With r2SCAN+D4, we obtain for AgF2 (P42/mnm) (remark: doubtful: it includes the strain energy of another functional's geometry) a ΔE relative to Pbca of 22.80 meV atom⁻¹. Calculations on CdAl₂SiO₆ (P3̄m1) with MACE-MPA-0+D3(BJ) (machine-learned potential) yield a Voigt–Reuss–Hill shear modulus of 51.96 GPa, an isotropic Young's modulus in the Voigt–Reuss–Hill (VRH) scheme of 135.5 GPa, a C11 of 262.8 GPa, a C12 of 141.1 GPa, a C13 of 59.12 GPa and a C33 of 118.1 GPa. With PBE0@PBE, we obtain for LN-type zinc tin trioxide a calculated direct gap Eg,dir of 3.807 eV. In the lab, ZnSnO3 (R3c) shows a band gap of 3.4 eV. With r2SCAN+D3(BJ), we obtain for Ga₂TeSe (R3m) (-2.4% isotropic strain within the (0001) plane) a perpendicular strain ε⊥ along the (0001) normal of 1.597 %. Calculations on an atomically thin sheet of InNbS₃ (ε_biax = +0.75% in plane) with PBE (remark: doubtful) yield an E_vac − EF of 4.24 eV. With LDA+U, we obtain for an atomically thin sheet of CrAsS₄ (ε_biax = +1.5% in plane) (remark: not the ground state) a maximum local spin moment of 3.110 μB. Calculations on BaLaPd₄As₄ (C2/m) with SevenNet-l3i5 (machine-learned potential) yield a lowest zone-center optical phonon frequency (negative if imaginary) of 19.66 cm⁻¹. Calculations on B₂NP (P3m1) (uniaxially strained by +1% along [11̄00]) with LDA yield a strain energy per atom of 1.212 meV atom⁻¹ and a tension-positive uniaxial stress of 4.439 GPa. Calculations on SnGeSi14 (P-42m) with PBE (remark: without LO-TO splitting) yield a highest optical phonon frequency at Γ of 482 cm⁻¹. With PBEsol, we obtain for cubic dimagnesium germanide a V/N of 21.4 Å³/atom. With PBEsol, we obtain for SrAl2HfO6 (Imm2) (remark: doubtful: it includes the strain energy of another functional's geometry) a heat of formation of -3.11 eV per atom. With PBE, we obtain for In₂GaAlO₆ (P6̄m2) (-3% isotropic strain within the (0001) plane) (remark: without LO-TO splitting) a highest optical phonon frequency at Γ of 680 cm⁻¹. With SevenNet-l3i5 (machine-learned potential), we obtain for HfSn₃O₈ (C2/m) a V/N of 12.7 Å³/atom. Calculations on hcp elemental cadmium (P6₃/mmc) (+1% isotropic strain within the (0001) plane) with PBE yield a V/N of 22.9 Å³/atom. In experiments on unstrained Cd (P63/mmc), the volume is 21.59 Å³/atom (diffraction). With LDA, we obtain for Sn₂S₃Se (P3m1) (using the W₂S₃Se cell parameters) a D(E) averaged from about 0.2 eV below to about 0.2 eV above EF of 0.486 states/eV per atom. Calculations on PdPt₂Te₃ (Cmc2₁) (-2% isotropic strain within the (001) plane) with PBE yield a V/N of 22.0 Å³/atom.